When K3RbGe2As4 [Cm] (-2% uniaxial strain along [100]) is calculated with r²SCAN (remark: doubtful), the average ε_∞ is 6.061 and the isotropically averaged refractive index n(λ → ∞) is 2.462.

We ran PBE0 on orthorhombic InN5Sc3Y [Imm2] and found that its V/N is 12.2 Å^3/atom.

When orthorhombic CdGeO4Zn [Imma] is calculated with PBEsol, the V/N is 11.6 Å^3/atom.

When tetragonal Ta3Ti5 [P4/mmm] is calculated with AM05 (remark: doubtful: it relaxed to a cell whose proportions differ from the given one's by over 8%), the density of states within about 0.2 eV of the Fermi energy is 1.953 states/eV per atom.

We ran PBEsol on LaCu2Al3 [P6/mmm] and found that its ΔE_f is -0.45 eV/atom.

We ran MACE-MPA-0 (machine-learned potential) on Ce3AlN [Pm-3m] (remark: without LO-TO splitting) and found that its ω_max(Γ) is 329 cm^-1.

We ran r²SCAN on orthorhombic Sc3SeSiTe [Imm2] and found that its density of states within about 0.4 eV of the Fermi energy is 0.377 states/eV per atom, its maximum zone-centre phonon frequency ω_max of the modelled cell is 352.4 cm^-1 and its Sc3SiSe2–Sc3SiTe2 mixing energy (Immm endmembers as reference) is 21.87 meV per atom.

We ran TPSSh on CaSnP2O8 [C2/m] and found that its computed VBM–CBM gap is 4.94 eV.

We ran HSE06+D3(BJ) on monoclinic AsF8MgO2V [Cm] and found that its computed direct band gap is 4.133 eV, its VRH shear modulus G is 12.74 GPa, its isotropic Young's modulus in the Voigt–Reuss–Hill (VRH) scheme is 32.99 GPa and its Hill-averaged Poisson ratio is 0.295.

When trigonal ordered Cd0.75Hg0.25S0.5Te0.5 [P3m1] (+2% [0001] uniaxial strain) is calculated with MACE-MPA-0 (machine-learned potential), the strain energy per atom is 1.916 meV per atom and the uniaxial tensile stress (negative in compression) is 0.984 GPa.

When orthorhombic N3Nb2Ta [Imm2] is calculated with SevenNet-l3i5+D3(BJ) (machine-learned potential), the V/N is 10.7 Å^3/atom.

When trigonal Au2CrO2 [P-3m1] ((0001)-plane biaxial strain: -0.5%) is calculated with PBEsol, the near-E_F spin polarization is 84.91 %, the largest on-site spin moment is 2.263 μB, the strain energy per atom is 0.632 meV per atom and the average in-plane normal stress (+ tensile, − compressive) is -1.487 GPa.

We ran LAK on cubic Ru2Si [Fm-3m] and found that its density of states within about 0.2 eV of the Fermi energy is 1.075 states/eV per atom and its mean magnitude of the group velocity on the Fermi surface is 4.867 10⁵ m/s.

We ran PET-MAD-S 1.6 (machine-learned potential) on tetragonal ordered Rb1.5K0.5Po [P-4m2] and found that its VRH shear modulus G is 6.60 GPa, its isotropic Young's modulus in the Voigt–Reuss–Hill (VRH) scheme is 16.69 GPa, its maximum zone-centre phonon frequency ω_max of the modelled cell is 125.7 cm^-1, its K2Po–Rb2Po mixing energy (Fm-3m endmembers as reference) is 6.626 meV per atom, its Hill-averaged Poisson ratio is 0.265 and its polycrystalline longitudinal elastic wave velocity v_l is 2.355 km s⁻¹.

When monoclinic CN3Ta2Ti2 [Pm] is calculated with r²SCAN, the density of states within about 0.2 eV of the Fermi energy is 0.365 states/eV per atom, the near-E_F spin polarization is 24.99 % and the largest on-site spin moment is 0.562 μB.

When Li2NaZnF6 [I4/m] is calculated with PBEsol (remark: without LO-TO splitting), the ω_max(Γ) is 627 cm^-1.

We ran PBEsol on rhombohedral HgPb6Se3Te4 [R3m] and found that its ΔE_f is -0.19 eV/atom.

When tetragonal Ir2ZnZr [P4/mmm] ((110)-plane biaxial strain: +0.75%) is calculated with PBEsol (remark: without LO-TO splitting), the ω_max(Γ) is 224 cm^-1.

We ran HSE12s on L12 MnNi3 [Pm-3m] (-0.8% biaxial strain in the (001) plane) and found that its lowest q = 0 optical phonon frequency ν_opt (minus sign if imaginary) is 160.4 cm^-1.

When tetragonal AgAsGa2Te2 [I-4m2] is calculated with r2SCAN+SOC (remark: doubtful: the gap is so narrow that the bands may be crossed or inverted), the computed VBM–CBM gap is 0.08 eV.

We ran PET-OMat-S (machine-learned potential) on ScRh2Ni [P4/mmm] and found that its lowest q = 0 optical phonon frequency ν_opt (minus sign if imaginary) is 141.9 cm^-1.

We ran HSE06 on hexagonal BaCuSn [P-6m2] (at the lattice parameters of BaAuSn) (remark: without LO-TO splitting) and found that its ω_max(Γ) is 115 cm^-1.

We ran LAK on rhombohedral ordered Rb0.5K0.5Ba0.5Sr0.5I3 [R3] and found that its computed VBM–CBM gap is 4.47 eV.

We ran r²SCAN on rhombohedral IKPbSe [R3m] and found that its ρ is 5.203 g/cm³, its mean nearest-neighbor separation is 3.196 Å, its a is 4.510 Å, its c-axis length is 24.58 Å and its avg. NN distance at the K site (6 neighbors) is 3.410 Å.

When unstrained TaAl3 (I4/mmm) is measured, the volume is 15.75 Å³/atom (293 K, diffraction). We ran r²SCAN on D022 tantalum trialuminide [I4/mmm] ((001)-plane biaxial strain: +2%) and found that its V/N is 16.1 Å^3/atom.

We ran PBEsol+SOC on tetragonal Sc2Sn [I4/mmm] and found that its density of states within about 0.2 eV of the Fermi energy is 1.696 states/eV per atom.

We ran PBEsol on hexagonal C2HfSi [P6_3mc] (remark: doubtful) and found that its static k value is 19.0.

We ran optPBE-vdW on PtNO2F6 [Cmmm] (at 4.5 GPa) and found that its magnetic moment is 0.10 μB/atom.

We ran PET-OMAD-S+D3(BJ) (machine-learned potential) on AlBAs2 [P-4m2] (-1% biaxial strain in the (001) plane) and found that its strain energy per atom is 1.653 meV per atom and its average in-plane normal stress (+ tensile, − compressive) is -1.518 GPa.

We ran HSE06 on PbRuTeO6 [P312] and found that its computed VBM–CBM gap is 1.75 eV.

We ran r²SCAN on tetragonal In2S2Te [I4_1md] and found that its mean nearest-neighbor separation is 2.532 Å, its a is 7.622 Å, its c-axis length is 11.08 Å and its avg. NN distance at the In site (4 neighbors) is 2.576 Å.

We ran PBEsol on tetragonal BaGa4Zn3 [P4/mmm] and found that its room-temperature resistivity is 25.0 μΩ-cm.